formula  symmetry  system  method  remark  result  experimental value
CsCu₂I₃  Cmcm  (010)-plane biaxial strain: +2.25%  DFT-PBEsol  -  average volume per atom 35 Å3/atom  unstrained CsCu2I3 (Cmcm): volume 35.30 Å³/atom (diffraction)
Pd₄Y₃  R3̄  +1.5% uniaxial strain parallel to [0001]  DFT (r2SCAN)  -  unit-cell parameter a 13.14 angstrom; c 5.819 angstrom; volumetric mass density 7.929 g/cm3; average nearest-neighbor distance 2.852 angstrom; shortest Y–X distance (X in the first shell) 2.845 angstrom; maximum first-shell Y–neighbour separation r_max 3.471 angstrom  -
AlAs₂Ga  P2/m  -  DFT-PBEsol  -  avg. NN distance at the As site (4 neighbors) 2.470 angstrom  -
CdMg₄S₅  I4̄m2  -  vdW-DF-C09  -  electron effective mass m* 0.25 m0  -
bismuth titanate (Bi₄Ti₃O₁₂)  C2/m  (001)-plane biaxial strain: +1.6%  DFT-PBE  -  electron effective mass m* 0.66 m0  -
Hf₃N₈Si₃  Pm  -  DFT-PBEsol  -  electron effective mass m* 0.65 m0  -
ZrHfN2  P4/mmm  -  MACE-MPA-0 (machine-learned potential)  -  formation energy per atom -1.8 eV/atom  -
GeSiV  I4mm  -  PET-OMat-S (machine-learned potential)  -  average volume per atom 14 Å3/atom  -
PdIn  R-3m  -  DFT-PBEsol  -  volumetric mass density 10.36 g/cm3; average nearest-neighbor distance 2.775 angstrom; unit-cell parameter a 3.111 angstrom; c 12.70 angstrom; avg. NN distance at the Pd site (6 neighbors) 2.775 angstrom  -
C₃N₅Nb₈  Amm2  +1.5% uniaxial strain parallel to [010]  DFT-PBEsol  -  electronic DOS in a window of about ±0.4 eV centered on the Fermi energy 0.426 states/eV per atom; energy difference ΔE with respect to the unstrained lattice 5.560 meV/atom; σ_uniaxial (tensile > 0) 11.10 GPa  -
GeSe₈Si₂Zr  I4̄  -  MACE-MPA-0 (machine-learned potential)  -  average volume per atom 23 Å3/atom  -
GePb₂Sn  P4̄m2  ε = -3% along [110], all other strain components zero  DFT (r2SCAN)  -  average nearest-neighbor distance 2.782 angstrom; shortest Sn–X distance (X in the first shell) 2.875 angstrom; maximum first-shell Sn–neighbour separation r_max 2.875 angstrom  -
CdMgTe₂  P3m1  (0001)-plane biaxial strain: -1.5%  HSE06@PBE  -  calculated band-gap energy 2.1 eV  -
Co₂Cu₃Ni₃  P4mm  +2% (110) biaxial strain, out-of-plane dimension fixed  DFT-PBEsol  doubtful  electronic DOS in a window of about ±0.2 eV centered on the Fermi energy 1.085 states/eV per atom; maximum local spin moment 1.642 Bohr magnetons; energy difference ΔE with respect to the unstrained lattice 10.56 meV/atom  -
MoS₆W₂  -  freestanding sheet, -0.5% in-plane biaxial strain  DFT-PBEsol  -  E_vac − E_VBM 5.8 eV  -
La₃O₆Sc  Cm  -  MACE-MPA-0 (machine-learned potential)  without LO-TO splitting  highest Γ-point phonon frequency 549 cm⁻¹  -